{"formula": "SrSnO3", "sg": "Imma", "xc": "LDA", "theoretical band-gap energy [eV]": 1.74, "lab value": "SrSnO3 (Pnma): band gap = 4.16 eV"}
{"formula": "ε-FeSi-type NiSi", "case": "uniaxial strain ∥ [110]: +1.5%", "xc": "PET-OMat-S (machine-learned potential)", "volume [A^3/atom]": 11.5, "lab value": "unstrained NiSi (Pnma): volume = 12.15 Å³/atom (diffraction)"}
{"formula": "Ni4Cu3In7", "sg": "P3m1", "case": "at 5 GPa", "xc": "PBE", "remark": "doubtful", "D(E) averaged from about 0.4 eV below to about 0.4 eV above EF [states/eV per atom]": 0.750}
{"formula": "LiNa2CuSe2", "sg": "P-6m2", "case": "ε_biax = +1% in the (0001) plane, all other strains zero", "xc": "PBEsol0", "theoretical direct gap Eg,dir [eV]": 2.108}
{"formula": "MgSnSeTe", "sg": "P-6m2", "case": "at 1.5 GPa", "xc": "rev-vdW-DF2", "D(E) averaged from about 0.2 eV below to about 0.2 eV above EF [states/eV per atom]": 0.542}
{"formula": "fluorite-type BaCl2", "xc": "HSE06@PBE", "theoretical band-gap energy [eV]": 6.86}
{"formula": "Fe2PtCo", "sg": "I4/mmm", "case": "constrained to the Fe2PtPd lattice", "xc": "PBE", "magnetic moment per atom [μB/atom]": 1.90}
{"formula": "Sc5V2C7", "sg": "Cmmm", "xc": "PBE", "ΔEf [eV per atom]": -0.47}
{"formula": "MgZnO2", "sg": "Cm", "xc": "PBE", "average electron effective mass [m_e]": 0.26}
{"formula": "OsCo", "sg": "Pm-3m", "case": "constrained to the FeCo lattice", "xc": "PBEsol", "mean nearest-neighbour (NN) spacing [Å]": 2.424, "mean distance between the osmium site and the 8 closest atoms [Å]": 2.424}
{"formula": "ZrGeO4", "sg": "Cmmm", "xc": "rigid-ion Morse (force field)", "G_VRH [GPa]": 135.2, "Hill Young's modulus EH [GPa]": 348.4}
{"formula": "L12 Fe3Ga", "sg": "Pm-3m", "case": "ε_biax = +1.5% in the (001) plane, all other strains zero", "xc": "PBEsol", "magnetic moment per atom [μB/atom]": 1.75}
{"formula": "Mo4Se7Te", "sg": "Pm", "case": "+4.5% biaxial strain in the (001) plane, other dimensions held", "xc": "HSEsol", "theoretical band-gap energy [eV]": 0.71}
{"formula": "SrFe2ZrO6", "sg": "Imm2", "case": "under biaxial strain of -0.5% in the (001) plane", "xc": "PBEsol", "cell parameter a [Å]": 5.396, "lattice constant b [Å]": 7.448, "lattice constant c [Å]": 5.318, "ρ_calc [g/cm3]": 6.006, "mean nearest-neighbour (NN) spacing [Å]": 1.983, "shortest center-to-vertex distance in the Fe coordination polyhedron [Å]": 1.861}
{"formula": "Ti6Co3Al7", "sg": "Pmm2", "case": "at 10 GPa", "xc": "r2SCAN", "magnetic moment per atom [μB/atom]": 0.23}
{"formula": "Li2BiNbO6", "sg": "R3", "xc": "r2SCAN", "volume [A^3/atom]": 11.0}
{"formula": "GdS", "sg": "Fm-3m", "xc": "PBEsol", "remark": "not the ground state", "D(E) averaged from about 0.2 eV below to about 0.2 eV above EF [states/eV per atom]": 0.765, "average vF [10⁵ m/s]": 4.652, "spin polarisation in the vicinity of the Fermi level [%]": -50.77, "G_VRH [GPa]": 53.88, "Hill Young's modulus EH [GPa]": 135.7, "C11 [GPa]": 247.5}
{"formula": "ZrTi2Hf2N5", "sg": "R3m", "case": "on the lattice of ZrTi2Nb2N5", "xc": "AM05", "D(E) averaged from about 0.2 eV below to about 0.2 eV above EF [states/eV per atom]": 0.336}
{"formula": "ordered W0.5Mo0.5S2", "case": "two-dimensional structure, uniaxial strain of +6% in the sheet plane, transverse to the shortest primitive vector", "xc": "PET-OMat-S (machine-learned potential)", "strain energy Es [meV/atom]": 36.06, "uniaxial stress as force per unit width (positive for tension) [N/m]": 6.399}
{"formula": "NbMoSe2Te2", "sg": "P3m1", "xc": "PBE+D3(BJ)", "ρλ along the c-axis [10⁻¹⁶ Ω m²]": 1101}
{"formula": "Fe3RhCo2", "sg": "Pmma", "case": "uniaxial strain ∥ [001]: +0.8%", "xc": "PBE", "magnetic moment per atom [μB/atom]": 2.19}
{"formula": "NiAg", "sg": "R-3m", "case": "under biaxial strain of +2% in the (11-20) plane", "xc": "r2SCAN", "theoretical band-gap energy [eV]": 0.00}
{"formula": "rutile GeO2", "xc": "r2SCAN", "remark": "doubtful: it includes the strain energy of another functional's geometry", "total-energy difference E − E_P3221 [meV/atom]": -111.1}
{"formula": "Ba3P", "sg": "P63/mcm", "xc": "PBEsol", "remark": "doubtful", "ΔEf [eV per atom]": -0.57}
{"formula": "ReMoO6", "sg": "P4/mmm", "case": "uniaxial strain ∥ [100]: -2%", "xc": "PBEsol", "volume [A^3/atom]": 13.1}
{"formula": "Na2CuF4", "sg": "P21/c", "xc": "PBE+U", "theoretical band-gap energy [eV]": 3.79}
{"formula": "CrAs", "sg": "P63/mmc", "xc": "LDA", "magnetic moment per atom [μB/atom]": 1.26, "lab value": "CrAs (zincblende, F-43m): saturation moment per atom = 1.5 μB (film, 300 K, epitaxial on GaAs(001), field in plane, SQUID magnetometry)"}
{"formula": "NbSi3C4", "sg": "P3m1", "xc": "PET-OMAD-S (machine-learned potential)", "G_VRH [GPa]": 64.24, "Hill Young's modulus EH [GPa]": 174.4, "C11 [GPa]": 383.0, "C12 [GPa]": 96.55, "C13 [GPa]": 109.5, "C33 [GPa]": 445.6}
{"formula": "BNO4", "sg": "P3121", "xc": "HSE06@PBE", "theoretical direct gap Eg,dir [eV]": 7.942}
{"formula": "beta-Fe2PO5", "sg": "I41/amd", "case": "-2% biaxial strain in the (001) plane", "xc": "PBEsol", "D(E) averaged from about 0.4 eV below to about 0.4 eV above EF [states/eV per atom]": 0.263, "max. atomic spin moment ms [Bohr magnetons]": 3.682, "strain energy Es [meV/atom]": 8.812, "average in-plane stress (σxx + σyy)/2 (tensile > 0) [GPa]": -6.402, "lab value": "unstrained Fe2PO5 (Pnma): ordered moment = 4.22 μB (for Fe, the larger of two iron sites, at 12.1 K)"}
{"formula": "LuScO3", "sg": "P3m1", "xc": "WC", "hole effective mass (harmonic mean over directions) [m_e]": 0.819}
{"formula": "CdZn3O4", "sg": "P3m1", "case": "-0.75% biaxial strain in the (0001) plane", "xc": "LAK", "remark": "doubtful: it includes the strain energy of another functional's geometry", "strain energy Es [meV/atom]": 5.206}